Computed values

With DFT (r2SCAN), we obtain for Cd2Zn4S5Se (Pm) an a of 6.895 angstrom, a unit-cell parameter b of 3.940 angstrom and a c-axis length of 9.658 angstrom.
With DFT (r2SCAN), we obtain for a Ba$_\text{Sr}$ center (next to 6 P and 8 Pd) in Sr$_2$Pd$_3$P$_3$ (Immm, no. 71) (on 1 of 8 sublattice sites) an a of 4.211 angstrom, a unit-cell parameter b of 4.268 angstrom, a c-axis length of 34.43 angstrom, an avg. dopant–NN distance (14 neighbors) of 3.285 angstrom and a relative change in volume per atom of 1.054 %.
Calculations on InBi (P42/mnm) with DFT (r2SCAN) yield an a of 8.256 angstrom, a c-axis length of 4.787 angstrom, a mass density of 6.591 g/cm3, a mean nearest-neighbour distance of 2.914 angstrom and an average distance d$_{avg}$ from Bi to the 4 nearest atoms of 2.933 angstrom.
When SrSnO3 (Pnma) is measured, a = 5.705, b = 8.068, c = 5.704 Å (powder XRD, on the paper's own axes). With hybrid DFT (HSE06), we obtain for orthorhombic strontium tin oxide (Pnma, no. 62) an a of 5.724 angstrom, a unit-cell parameter b of 8.073 angstrom and a c-axis length of 5.706 angstrom.
Calculations on Nb$_2$W$_3$Si$_3$C$_8$ (P3m1, no. 156) with DFT (r2SCAN) yield an a of 3.176 angstrom and a c-axis length of 22.41 angstrom.
Calculations on Mn substituting for V (12-fold site) in LaVOSe2 (C2/m) (1 in 6) with DFT (r2SCAN) yield an a of 11.70 angstrom, a unit-cell parameter b of 3.905 angstrom, a c-axis length of 8.495 angstrom, an avg. dopant–NN distance (2 neighbors) of 1.946 angstrom and a relative change in volume per atom of 0.056 %.
Calculations on GeSi$_5$ (Cc, no. 9) with DFT (r2SCAN) yield an a of 6.703 angstrom, a unit-cell parameter b of 11.63 angstrom and a c-axis length of 6.705 angstrom.
With DFT (r2SCAN), we obtain for a Hg$_\text{Ga}$ center in LaAuGa$_2$Al$_4$ (P4/mmm, no. 123) (on 1 of 8 sublattice sites) an a of 4.362 angstrom, a c-axis length of 8.225 angstrom, an avg. dopant–NN distance (5 neighbors) of 2.614 angstrom and a relative change in volume per atom of 0.860 %.
With DFT (r2SCAN), we obtain for Zr$_5$N$_5$O$_2$ (C2/m, no. 12) an a of 10.51 angstrom, a unit-cell parameter b of 3.096 angstrom and a c-axis length of 9.178 angstrom.
With DFT-PBEsol, we obtain for Mo substituting for Fe in CuFeSb (R-3m) (1 in 8) an a of 4.072 angstrom, a c-axis length of 19.92 angstrom, an avg. dopant–NN distance (11 neighbors) of 2.650 angstrom and a relative change in volume per atom of 2.158 %.
Calculations on a B$_\text{Si}$ center in BaAg$_2$SiSTe$_3$ (Cm, no. 8) (on 1 of 4 sublattice sites) with DFT (r2SCAN) yield an a of 8.821 angstrom, a unit-cell parameter b of 10.44 angstrom, a c-axis length of 6.601 angstrom, an average nearest-neighbor distance at the doped site of 1.883 angstrom and a relative change in volume per atom of -3.530 %.
Calculations on Ca$_2$PF (Pmmn, no. 59) with DFT (r2SCAN) yield an a of 3.889 angstrom, a unit-cell parameter b of 4.287 angstrom, a c-axis length of 10.22 angstrom, a mass density of 2.535 g/cm3, a mean nearest-neighbour distance of 2.616 angstrom and a shortest nearest-neighbor distance of 2.318 angstrom.
Measurements on SmNi2Ge2 (I4/mmm) find a = 4.086, c = 9.809 Å (CeAl2Ga2 type). Calculations on tetragonal SmNi2Ge2 (I4/mmm) with DFT-PBEsol yield an a of 4.060 angstrom, a c-axis length of 9.873 angstrom, a mass density of 8.430 g/cm3, a mean nearest-neighbour distance of 2.503 angstrom and a shortest nearest-neighbor distance of 2.340 angstrom.
With DFT (r2SCAN), we obtain for an Au$_\text{Si}$ center in chalcopyrite zinc silicon diarsenide (on 1 of 10 sublattice sites) an a of 5.582 angstrom, a c-axis length of 11.11 angstrom, an avg. dopant–NN distance (4 neighbors) of 2.495 angstrom and a relative change in volume per atom of 0.788 %.
With DFT (r2SCAN), we obtain for tantalum digermanide (TaGe$_2$) (P3$_2$12, no. 153) an a of 4.972 angstrom and a c-axis length of 6.742 angstrom.
With DFT (r2SCAN), we obtain for S substituting for Te (site 1 of 4) in Cd6HgSe3Te4 (Imm2) (1 in 8) an a of 4.492 angstrom, a unit-cell parameter b of 4.493 angstrom, a c-axis length of 43.98 angstrom, an avg. dopant–NN distance (4 neighbors) of 2.578 angstrom and a relative change in volume per atom of -2.321 %.
In experiments on EuFe2P2 (I4/mmm), a = 3.815, c = 11.24 Å (tetragonal ThCr2Si2 type, 300 K, powder XRD). Calculations on EuFe$_2$P$_2$ (I4/mmm, no. 139) with DFT-PBEsol yield an a of 3.784 angstrom, a c-axis length of 9.963 angstrom, a mass density of 7.581 g/cm3, a mean nearest-neighbour distance of 2.349 angstrom and a shortest nearest-neighbor distance of 2.181 angstrom.
With DFT (r2SCAN), we obtain for a Mg$_\text{Li}$ center in LiNi$_2$P$_2$ (I4/mmm, no. 139) (on 1 of 5 sublattice sites) an a of 3.755 angstrom, a c-axis length of 9.098 angstrom, an avg. dopant–NN distance (16 neighbors) of 2.906 angstrom and a relative change in volume per atom of 0.615 %.
With hybrid DFT (HSE06), we obtain for a Br$_\text{I}$ center in SrHOI (C2/m, no. 12) (Br doping level: 25%) (remark: doubtful) an a of 12.14 angstrom and a relative change in volume per atom of -2.526 %.
With hybrid DFT (HSE06), we obtain for strontium selenite (SrSeO$_3$) (Pnma, no. 62) an a of 12.62 angstrom, a unit-cell parameter b of 5.513 angstrom and a c-axis length of 4.462 angstrom.
Calculations on Hf substituting for Sc in Sc2TiB6 (P-31m) (1 in 12) with DFT (r2SCAN) yield an a of 5.373 angstrom, a c-axis length of 3.419 angstrom, an avg. dopant–NN distance (12 neighbors) of 2.484 angstrom and a relative change in volume per atom of -0.071 %.
With DFT (r2SCAN), we obtain for a Si$_\text{Zn}$ center in zinc metagermanate (ZnGeO$_3$) (Pnma, no. 62) (on 1 of 8 sublattice sites) an a of 5.152 angstrom, a unit-cell parameter b of 7.374 angstrom, a c-axis length of 5.008 angstrom, an avg. dopant–NN distance (4 neighbors) of 1.951 angstrom and a relative change in volume per atom of 2.668 %.
With hybrid DFT (HSE06), we obtain for FrMnBr$_3$ (P6$_3$/mmc, no. 194) (remark: not the ground state) an a of 7.863 angstrom, a c-axis length of 6.621 angstrom, a mass density of 4.850 g/cm3, a mean nearest-neighbour distance of 2.948 angstrom and a shortest nearest-neighbor distance of 2.702 angstrom.
With DFT-PBEsol, we obtain for a Gd$_\text{Cd}$ center in stannite copper cadmium tin sulphide (on 1 of 4 sublattice sites) an a of 5.592 angstrom, a c-axis length of 10.80 angstrom, an avg. dopant–NN distance (4 neighbors) of 2.632 angstrom and a relative change in volume per atom of 1.980 %.